DFT results

SevenNet-0 (machine-learned potential) gives NiO2Rb3 [P4_2/mnm, no. 136] (+2.25% [110] uniaxial strain) a volume per atom of 26 Å^3/atom.
SevenNet-l3i5 (machine-learned potential) gives RuCo2PdNi4 [P-4m2] a volume per atom of 12 Å^3/atom.
In experiments on CaTi2O4 (Cmcm), the volume is 10.87 Å³/atom (diffraction). PBEsol gives CaTi2O4 [Cmcm] a volume per atom of 11 Å^3/atom.
PET-OMat-S (machine-learned potential) predicts that Au6In2SnSb [P-6m2] has a volume per atom of 23 Å^3/atom.